{"formula": "Rb2LiVCl6", "sg": "R-3m", "xc": "r2SCAN meta-GGA", "calculated E_g^dir [eV]": 0.85}
{"formula": "BaBi2O4Cl", "sg": "P4/mmm", "xc": "r2SCAN+rVV10", "magnetization M [μB/atom]": 0.1}
{"formula": "K2CoPdF6", "sg": "P4/mbm", "xc": "r2SCAN+U", "ρ [g/cm3]": 4.16, "energy relative to competing phases [meV atom⁻¹]": 3}
{"formula": "Cs2LiBiF6", "sg": "Fm-3m", "xc": "r2SCAN meta-GGA", "ρ [g/cm3]": 5.61, "cohesive energy per atom [eV per atom]": 3.91}
{"formula": "CsKNi2F6", "sg": "P4/mmm", "xc": "r2SCAN+U", "maximum atomic magnetic moment μ_max [μB]": 1.75, "energy of the lowest non-ferromagnetic order relative to the ferromagnetic state [meV per magnetic atom]": -59}
{"formula": "coesite (SiO2)", "sg": "C2/c", "xc": "r2SCAN meta-GGA", "V/N [A^3/atom]": 11, "lab value": "volume 11.39 Å³/atom (diffraction)"}
{"formula": "TiBe", "sg": "Pm-3m", "case": "no spin", "xc": "r2SCAN meta-GGA", "V/N [A^3/atom]": 13}
{"formula": "FePtSn2", "sg": "P-3m1", "xc": "GGA-PBE", "ρ [g/cm3]": 10.22, "energy relative to competing phases [meV atom⁻¹]": 113, "cohesive energy per atom [eV per atom]": 4.42, "density of states at the Fermi energy [per eV per atom]": 0.56}
{"formula": "CuInI2", "sg": "I4/mcm", "xc": "HSE06 hybrid DFT", "formation enthalpy [eV per atom]": -0.4}
{"formula": "CsInBr2", "sg": "Pmm2", "xc": "r2SCAN+rVV10", "ρ [g/cm3]": 4.76, "cohesive energy per atom [eV per atom]": 2.96}
{"formula": "FeSc2AlO6", "sg": "P-6m2", "xc": "r2SCAN+U", "maximum atomic magnetic moment μ_max [μB]": 3.79, "spontaneous magnetization [T]": 0.00, "energy of the lowest non-ferromagnetic order relative to the ferromagnetic state [meV per magnetic atom]": -239}
{"formula": "Sr2CoCrO5", "sg": "Ima2", "case": "transition: Néel", "xc": "r2SCAN+U fit to orders", "mean-field Néel temperature T_N from energy mapping [K]": 429, "Curie-Weiss temperature from energy mapping [K]": -479, "magnon bandwidth from energy mapping [meV]": 74, "magnon speed from a fit to the energies of magnetic configurations [km s⁻¹]": 21.1}
{"formula": "scheelite-type LaAsO4", "xc": "GGA-PBE", "ρ [g/cm3]": 5.63, "energy relative to competing phases [meV atom⁻¹]": 17, "cohesive energy per atom [eV per atom]": 5.63}
{"formula": "MgMn2Cr2O8", "sg": "Imm2", "case": "element: Li", "xc": "the filling of voids (a learned potential's choice of filling)", "lithium atoms accommodated per host formula unit": 1}
{"formula": "CuNiF6", "sg": "P-1", "xc": "r2SCAN+U", "theoretical specific capacity for lithium insertion [mAh/g]": 56, "average Li intercalation voltage [V]": 6.08}
{"formula": "rhombohedral perovskite LaCoO3", "xc": "GGA-PBEsol", "V/N [A^3/atom]": 11, "lab value": "LaCoO3 (Pm-3m): volume 11.15 Å³/atom (diffraction)"}
{"formula": "(C2H8N)2(Br2)Br2", "sg": "Pmna", "xc": "r2SCAN+rVV10", "ρ [g/cm3]": 2.26, "energy relative to competing phases [meV atom⁻¹]": 81, "cohesive energy per atom [eV per atom]": 3.53}
{"formula": "SeI2", "sg": "P42/mnm", "xc": "optB86b-vdW", "magnetization M [μB/atom]": 0.0}
{"formula": "LiAlSe2", "sg": "Pna21", "xc": "r2SCAN meta-GGA", "magnetization M [μB/atom]": 0.0}
{"formula": "Mg5FeGe3", "sg": "C2/m", "xc": "r2SCAN meta-GGA", "formation enthalpy [eV per atom]": -0.2}
{"formula": "YIrSi", "sg": "P63/mmc", "xc": "GGA-PBE", "magnetization M [μB/atom]": 0.0}
{"formula": "AlCrO3", "sg": "R-3", "case": "double counting: following, kelvin: 1200", "xc": "PBEsol+DMFT at 1200 K, paramagnetic", "largest long-lived local moment along one axis in paramagnetic DMFT [μB]": 2.9, "maximum instantaneous local moment along a single axis (DMFT) [μB]": 3.07}
{"formula": "SrGeIrO6", "sg": "P312", "xc": "HSE06 hybrid DFT", "calculated band gap [eV]": 1.8}
{"formula": "NiBO3", "sg": "R-3", "xc": "r2SCAN+U", "ρ [g/cm3]": 4.68}